{"compound": "V3Bi3N8", "space_group": "#6", "system": "-2.4% strain along the [100] axis, no transverse cell relaxation", "method": "DFT-PBE", "energy relative to the unstrained cell [meV/atom]": 2.627, "uniaxial stress, positive in tension [GPa]": -2.080}
{"compound": "CuAgMg", "space_group": "#74", "system": "under uniaxial strain of +2% in the [010] direction", "method": "DFT-PBEsol", "density of states within about 0.2 eV of the Fermi level [states/eV per atom]": 0.380, "energy relative to the unstrained cell [meV/atom]": 1.402, "uniaxial stress, positive in tension [GPa]": 1.487}
{"compound": "SnTe", "space_group": "#225", "system": "fixed GeTe cell", "method": "DFT-r2SCAN", "shear modulus (Hill average) [GPa]": 33.76, "Young's modulus (Hill average) [GPa]": 90.66, "elastic constant C11 [GPa]": 256.1, "elastic constant C12 [GPa]": 15.85, "elastic constant C44 [GPa]": 8.90, "Poisson's ratio (Hill average)": 0.343}
{"compound": "Ni5CoPtMn", "space_group": "#47", "method": "DFT-PBE", "net magnetic moment [μB/atom]": 1.02}
{"compound": "1T-HfS2", "system": "biaxial ε_∥ = +3%, (0001) plane", "method": "DFT-r2SCAN", "hole mass (harmonic mean over directions) [m_e]": 0.696}
{"compound": "Ag", "system": "at p = 2 GPa", "method": "GFN1-xTB (tight binding)", "volume [Å³/atom]": 18.6, "lab value": "Ag (Fm-3m) at ambient pressure: volume 17.06 Å³/atom (diffraction)"}
{"compound": "NbSe2Br2", "space_group": "#12", "system": "biaxial ε_∥ = +3.6%, (001) plane", "method": "PBE+D3(BJ)", "remark": "without LO-TO splitting", "highest zone-center phonon frequency [cm-1]": 332}
{"compound": "ordered In0.5Al0.5Bi", "space_group": "#216", "system": "fixed InAlSb2 cell", "method": "DFT-PBEsol", "mean distance to the nearest neighbour [Å]": 2.717, "mean distance from the Bi site to its 4 nearest neighbours [Å]": 2.748}
{"compound": "ordered Zr2Ta0.5Nb0.5MoN4", "space_group": "#42", "system": "+3% (001) biaxial strain, out-of-plane dimension fixed", "method": "DFT-PBE", "calculated band gap [eV]": 0.00}
{"compound": "RuCoNiAl", "space_group": "F-43m", "method": "DFT-PBEsol", "net magnetic moment [μB/atom]": 0.47}
{"compound": "Pt2LaGeSi", "space_group": "#25", "system": "biaxial ε_∥ = +3%, (100) plane", "method": "DFT-PBE", "calculated band gap [eV]": 0.00}
{"compound": "Ni2GeO4", "space_group": "Fd-3m", "method": "DFT-PBEsol", "hole mass (harmonic mean over directions) [m_e]": 1.622, "largest spin moment on one atom [μB]": 1.538, "lab value": "ordered moment 2.2 μB (spinel, for Ni, neutron diffraction)"}